## orthorhombic B3 P2 Sb1 (space group Imm2)
PBE results
incompressibility: 137 GPa

## orthorhombic MnFe3Pt2Pd2 intermetallic (space group Pmmm)
PET-OMat-S (machine-learned potential) results
incompressibility: 120 GPa

## Ta (space group Im-3m)
PBE results
incompressibility: 195 GPa
measured: bulk modulus 200 GPa

## rhombohedral yttrium scandium nitride (YSc4N5) (space group R-3m)
PET-OMat-S (machine-learned potential) results
incompressibility: 184 GPa